Simulation summary

Compound; Symmetry; System; Method; Remark; Top optical phonon [cm-1]; expt.
Mn-Ga-Al compound Mn3Ga2Al; Cmmm; +1.5% shear strain between [010] and [001]; DFT-PBEsol; without LO-TO splitting; 337; -
Nb2Cr3Mo; R-3m; +1% biaxial strain in the (0001) plane; PET-OMat-S (machine-learned potential); without LO-TO splitting; 372; -
strontium nickel hydride (SrNiH6); R-3m; -; MACE-MPA-0 (machine-learned potential); without LO-TO splitting; 1894; -
Ti4BN3; Pm-3m; -; DFT (r2SCAN); without LO-TO splitting; 659; -
Ti-Mo compound Ti5Mo; Cmmm; -; DFT (r2SCAN); without LO-TO splitting; 258; -
tantalum vanadium nitride (TaVN2); Pmm2; -; DFT-PBEsol; without LO-TO splitting; 648; -
α-ThSi2-type lanthanum digermanide; -; +0.5% uniaxial strain along [001]; DFT-PBEsol; without LO-TO splitting; 219; -
vanadium titanium molybdenum telluride (VTiMo2Te8); Pmm2; -; rVV10; without LO-TO splitting; 267; -
aluminum hafnium oxide (Al2Hf2O7); C2/m; -; MACE-MPA-0 (machine-learned potential); without LO-TO splitting; 881; -
Ba-Mg-Zn-Al compound BaMgZn2Al2; P-3m1; -; MACE-MPA-0 (machine-learned potential); without LO-TO splitting; 233; -
Sc6SiGeC2; Fm-3m; +0.8% biaxial strain in the (001) plane; DFT (r2SCAN); without LO-TO splitting; 594; -
wurtzite magnesium selenide; -; +1.5% uniaxial strain along [1-100]; DFT (r2SCAN); without LO-TO splitting; 297; -
delafossite copper aluminum dioxide; R-3m; +0.5% biaxial strain in the (10-10) plane; DFT-PBEsol; without LO-TO splitting; 745; unstrained CuAlO2 (delafossite, R-3m): highest zone-centre phonon 767 cm⁻¹ (powder, Raman spectroscopy)
TaNbRh2Pt2Zn2; C222; -; DFT-PBEsol; without LO-TO splitting; 245; -
A15 AuV3; -; +2.4% biaxial strain in the (001) plane, other dimensions held; hybrid DFT (HSE06); without LO-TO splitting; 263; -
Ir2CoAl4; R-3m; -; MACE-MPA-0 (machine-learned potential); without LO-TO splitting; 341; -
NbAg3SeTe3; R3m; -; DFT (r2SCAN); without LO-TO splitting; 280; -
AgCu2SbTe4; I-42m; -; DFT (r2SCAN); without LO-TO splitting; 172; -
CsC2O2; C2/m; +1.2% uniaxial strain along [010]; DFT (r2SCAN); without LO-TO splitting; 1788; -
ZrBa6Te3Se5; Fmm2; -; MACE-MPA-0 (machine-learned potential); without LO-TO splitting; 145; -
BaSr2CaSe4; P2/m; -2% uniaxial strain along [100]; PET-OMAD-S+D3(BJ) (machine-learned potential); without LO-TO splitting; 193; -
calcium indium sulfide (Ca2In2S5); P-3m1; +1.6% biaxial strain in the (0001) plane, other dimensions held; r2SCAN+D3(BJ); without LO-TO splitting; 413; -
Cr-Mn-Ni compound CrMn2Ni; Fm-3m; +2.4% biaxial strain in the (001) plane; DFT (r2SCAN); without LO-TO splitting; 274; -
Ti-Rh-Zn-Ga compound TiRh4Zn2Ga; P4/mmm; -; DFT-PBEsol; without LO-TO splitting; 288; -
Sn4SSe3; R-3m; -; PET-OMAD-S (machine-learned potential); without LO-TO splitting; 194; -
CaRh3SiGe; P-6m2; -; hybrid DFT (HSE06); without LO-TO splitting; 400; -
AlGa5P2As4; R3; +1.2% uniaxial strain along [1-100]; GFN1-xTB (tight binding); without LO-TO splitting; 359; -
zinc copper silicide (Zn4CuSi); P4/mmm; -; PET-OMat-S (machine-learned potential); without LO-TO splitting; 252; -
SnGe2SiO8; C2/m; -; DFT-PBEsol; without LO-TO splitting; 816; -
NiGaLa2B2N2; P-4m2; -; SevenNet-0 (machine-learned potential); without LO-TO splitting; 1028; -
Ba-Sr-Na compound Ba2SrNa; P4mm; -; PET-MAD-S 1.6 (machine-learned potential); without LO-TO splitting; 121; -
LaAg3Si; I4mm; -; DFT-PBEsol; without LO-TO splitting; 313; -